Computed values

When USeO5 (P21/m) is measured, the formation enthalpy is -1520 kJ/mol (298.15 K, National Bureau of Standards evaluation of thermochemical measurements). We ran r2SCAN+D4 on USeO5 [P21/m] (remark: doubtful: it includes the strain energy of another functional's geometry) and found that its ΔH_f is -2.24 eV per atom.